Calculated properties

Q: What does r2SCAN+rVV10 give for InS in No. 58?
A: The mean atomic volume is 23.7 A^3/atom.
Measurements on it find a volume of 23.29 Å³/atom (diffraction).

Q: What does r2SCAN give for N2SiZn in No. 166 (-0.5% uniaxial strain parallel to [11-20])?
A: The mean atomic volume is 8.5 A^3/atom.

Task: estimate the HSE06 result for AgCs4I3 in No. 65 (at 2 GPa).
Answer: mean atomic volume 50.4 A^3/atom

Task: estimate the TM result for AlTi5 in No. 65.
Answer: enthalpy of formation -0.16 eV/atom

Task: estimate the LAK result for hexagonal Pd2Ge in P-62m (-1% biaxial strain in the (0001) plane).
Answer: mean atomic volume 16.0 A^3/atom

Q: What does r2SCAN+D3(BJ) give for NbOFBr2 in C2?
A: The harmonic mean of the directional hole effective masses is 1.687 mₑ.

Task: estimate the HSE06 result for ordered Mo0.25W0.75O3 in No. 75.
Answer: mean atomic volume 13.7 A^3/atom

Task: estimate the PBEsol+DMFT result for full-Heusler Fe2MnSi ((110) biaxial strain, ε = -0.8%).
Answer: maximum long-time d-shell magnetic moment in the paramagnetic phase 2.638 Bohr magnetons and largest instantaneous d-electron local moment 2.991 Bohr magnetons

Q: What does HISS give for CsCl-type AlNi?
A: The density of states within about 0.4 eV of the Fermi energy is 0.269 states/eV per atom.

Task: estimate the PET-OMat-S (machine-learned potential) result for Al3AsBP3 in No. 25.
Answer: Debye temperature ΘD from the average sound velocity 525.6 K

Q: What does SevenNet-0 (machine-learned potential) give for CdNa2OTe in No. 123 (remark: without LO-TO splitting)?
A: The highest phonon wavenumber at q = 0 (without LO–TO splitting) is 325 cm-1.

Q: What does HSE06 give for O4PbSi in No. 17?
A: The crystallographic density Dx is 4.480 g cm⁻³, the nearest-neighbor distance averaged over all atoms is 1.760 Å, the unit-cell parameter a is 5.277 Å, the cell length b is 8.581 Å, the c is 4.900 Å and the average nearest-neighbor distance at the 4-coordinate Pb site is 2.032 Å.